Computed values

Hg5Se2Te3 (space group R3m), +1% biaxial strain in the (001) plane by Stillinger-Weber (force field) => volume 31.7 Å³ per atom
hexagonal CoRh (space group P-6m2), (0001) plane strained biaxially by +2% by PET-OMat-S (machine-learned potential) => volume 13.1 Å³ per atom
hexagonal MoRu6W (space group P-6m2), (0001) plane strained biaxially by -1% by PET-OMat-S (machine-learned potential) => volume 14.1 Å³ per atom
1T-SSeSn, (0001) plane strained biaxially by +0.75% by LDA => volume 23.1 Å³ per atom
tetragonal Hf2N (space group P42/mnm) by PET-MAD-S 1.6 (machine-learned potential) => volume 15.3 Å³ per atom
fcc Rh, pressurized to 15 GPa by r2SCAN => volume 13.1 Å³ per atom; vs experiment: Rh (Fm-3m) at ambient pressure: volume 13.75 Å³/atom (diffraction)
tetragonal CoCuLa2Sb4 (space group P-4m2) by PBEsol => volume 23.8 Å³ per atom
orthorhombic Ge5Pb4Si (space group Imm2) by PBE => volume 30.9 Å³ per atom
rock-salt PbTe, pressurized to 1 GPa by RPBE => volume 35.6 Å³ per atom; vs experiment: PbTe (Fm-3m) at ambient pressure: volume 29.18 Å³/atom (diffraction)
hexagonal LiS3SeTeY3 (space group P-6) by SevenNet-0 (machine-learned potential) => volume 37.6 Å³ per atom
orthorhombic Cu2NiSn (space group Amm2), (001) plane strained biaxially by +2% by PET-OMat-S (machine-learned potential) => volume 14.1 Å³ per atom; vs experiment: unstrained Cu2NiSn (Fm-3m): volume 13.26 Å³/atom (diffraction)
monoclinic Nb2S7Sr3 (space group C2/m), pressurized to 1.5 GPa by PET-MAD-S 1.6 (machine-learned potential) => volume 23.2 Å³ per atom
zinc-blende InAs (space group F-43m) by PBE => volume 29.8 Å³ per atom; vs experiment: volume 27.79 Å³/atom (diffraction)
Mg3CdO4 (space group Cm), at 4 GPa by PBEsol => volume 11.9 Å³ per atom
trigonal AlB5N5P (space group P3m1), pressurized to 6 GPa by GFN1-xTB (tight binding) (remark: doubtful: it relaxed to a cell whose proportions differ from the given one's by over 8%) => volume 9.0 Å³ per atom
LiCuO (space group I4/mmm) by PBEsol => volume 11.2 Å³ per atom; vs experiment: volume 11.50 Å³/atom (diffraction)
monoclinic Ag3O4V (space group C2/c), (001) plane strained biaxially by -2.25% by r2SCAN => volume 14.2 Å³ per atom; vs experiment: unstrained Ag3O4V (C2/c): volume 14.55 Å³/atom (153 K, diffraction)
CdMg3S3Te (space group P3m1), -1% biaxial strain in the (0001) plane by PET-MAD-S 1.6+D3(BJ) (machine-learned potential) => volume 25.1 Å³ per atom
CuAlCr4S8 (space group F-43m) by CHGNet 0.3.0 (machine-learned potential) => volume 17.6 Å³ per atom
Si3Ge5 (space group P-43m) by r2SCAN => volume 21.7 Å³ per atom
rhombohedral Sb, (0001) plane strained biaxially by -1.2% by PBEsol => volume 29.5 Å³ per atom; vs experiment: unstrained Sb (R-3m): volume 29.96 Å³/atom (4 K, diffraction)
NbCrCN (space group P3m1), +2% biaxial strain in the (11-20) plane by SevenNet-l3i5 (machine-learned potential) => volume 10.3 Å³ per atom
orthorhombic O8PbSi2Zr (space group Pmmm), pressurized to 10 GPa by PET-MAD-S 1.6 (machine-learned potential) => volume 10.4 Å³ per atom
monoclinic As6SbSn5 (space group Cm) by PBE => volume 26.2 Å³ per atom
hexagonal Fe3Te3Tl (space group P63/m), under uniaxial strain of +0.8% in the [0001] direction by CHGNet 0.3.0 (machine-learned potential) => volume 24.0 Å³ per atom; vs experiment: unstrained Fe3Te3Tl (P63/m): volume 22.84 Å³/atom (diffraction)
MnFe4Co3 (space group Pm), -0.5% uniaxial strain along [001] by PET-OMat-S (machine-learned potential) => volume 11.5 Å³ per atom
rhombohedral Ga2O6ScY (space group R32), pressurized to 4.5 GPa by PBEsol => volume 10.4 Å³ per atom
TiMoCN (space group R3m) by PBE => volume 10.1 Å³ per atom
hexagonal Mo3S8W (space group P-6m2), (0001) plane strained biaxially by -1% by GFN1-xTB (tight binding) (remark: doubtful: it relaxed to a cell whose proportions differ from the given one's by over 8%) => volume 17.3 Å³ per atom
tetradymite-type Sb2SeTe2, (0001) plane strained biaxially by +1% by LDA => volume 29.7 Å³ per atom; vs experiment: unstrained Sb2SeTe2 (R-3m): volume 30.32 Å³/atom (302 K, diffraction)
calcite-type CFeO3 by PBEsol => volume 9.4 Å³ per atom; vs experiment: volume 9.75 Å³/atom (diffraction)
trigonal Ge2InSbTe5 (space group P-3m1), (0001) plane strained biaxially by +0.8% by rev-vdW-DF2 => volume 30.1 Å³ per atom